## ScNiAlO4 (Imma)
N12 results
remark: not the ground state
largest spin moment on one atom: 1.481 μB

## Li$_2$MgSi (F$\bar{4}$3m), neutral missing Li atom (V$_{\mathrm{Li}}$) (next to 4 Li and 4 Mg), periodic cell with 64 atoms
LAK results
largest spin moment on one atom: 0.034 μB

## NbCoAl (I4mm), Mn substituting for Nb (Mn$_{\mathrm{Nb}}$), on 1 of 9 sublattice sites
DFT (r2SCAN) results
remark: doubtful
largest spin moment on one atom: 3.693 μB

## Rb$_3$TiCl$_6$ (R$\bar{3}$)
AK13 results
largest spin moment on one atom: 0.963 μB

## Mg$_{15}$AuC$_{24}$ (Cm)
AM05 results
remark: doubtful
largest spin moment on one atom: 0.004 μB

## PtPdNi$_2$ (R$\bar{3}$m), (11$\bar{2}$0) facet, 4.0 Å slab
hybrid DFT (HSE06) results
remark: doubtful: the cells may be in different spin or electronic states, so their differences needn't come from the stated change
largest spin moment on one atom: 1.382 μB

## La4MnOS6 (P63mc)
LDA+U results
remark: not the ground state
largest spin moment on one atom: 4.477 μB

## Cs2CoSiO4 (Cmc21)
PBEsol+U results
largest spin moment on one atom: 2.723 μB

## Ba$_3$LaRu$_2$O$_9$ (P6$_3$/mmc)
DFT (r2SCAN) results
largest spin moment on one atom: 1.539 μB
experiment: ordered moment = 1.4 μB (6-layer polytype, for Ru, 1.6 K, neutron powder diffraction)

## Ag$_6$TaNbTe$_8$ (P$\bar{4}$m2), Pb substituting for Ag (Pb$_{\mathrm{Ag}}$) (site 1 of 3), on 1 of 12 sublattice sites
DFT (r2SCAN) results
largest spin moment on one atom: 0.444 μB

## FePd$_2$Zn, (110)-oriented slab, ~8 Å thick, outermost Zn replaced by Ga
vdW-DF-cx results
largest spin moment on one atom: 3.217 μB

## Ta2VO6 (P42/mnm), (100) surface, 4.8 Å film
DFT (r2SCAN) results
remark: not the ground state
largest spin moment on one atom: 2.202 μB

## UCu$_2$Si$_2$ (I4/mmm), (100) facet, 3.9 Å slab
hybrid DFT (HSE06) results
remark: doubtful: the result may have an error that comes from the set-up or the analysis
largest spin moment on one atom: 2.572 μB

## Y$_2$BiO$_2$ (I4/mmm), Re substituting for Y (Re$_{\mathrm{Y}}$), on 1 of 10 sublattice sites
DFT (r2SCAN) results
remark: doubtful
largest spin moment on one atom: 0.735 μB

## La2ScFeO6 (P-1)
TASK results
remark: not the ground state
largest spin moment on one atom: 4.225 μB

## CaLa2RuO6 (P21/c)
PBEsol+SOC results
largest spin moment on one atom: 1.396 μB
largest orbital moment on one atom, in size: 0.093 μB

## VMo$_2$CrO$_6$ (R3)
vdW-DF-cx results
remark: doubtful
largest spin moment on one atom: 0.006 μB

## Ba$_3$SiO$_5$ (I4/mcm), Ru substituting for Si (Ru$_{\mathrm{Si}}$), on 1 of 4 sublattice sites
r2SCAN+D3(BJ)-ATM results
remark: doubtful: differences from other cells or methods may come from unequal k-meshes, smearings or other settings
largest spin moment on one atom: 1.007 μB

## Rb$_2$MgMnF$_6$ (P4/mmm)
MGGAC results
remark: not the ground state
largest spin moment on one atom: 4.652 μB

## CeTeCl, (001)-oriented slab, ~8 Å thick, outermost Te replaced by Se
hybrid DFT (HSE06) results
largest spin moment on one atom: 0.993 μB

## Na$_2$SrCoO$_4$ (I$\bar{4}$)
hybrid DFT (HSE06) results
largest spin moment on one atom: 2.266 μB

## wurtzite BeO, Pt substituting for Be (Pt$_{\mathrm{Be}}$), on 1 of 18 sublattice sites
hybrid DFT (HSE06) results
remark: doubtful: two programs disagree under PBEsol
largest spin moment on one atom: 1.313 μB

## U$_3$O$_8$ (Cmmm)
hybrid DFT (HSE06) results
largest spin moment on one atom: 0.837 μB

## NiAsO4 (I41md), (100) surface, 9.3 Å film
GAM results
largest spin moment on one atom: 1.018 μB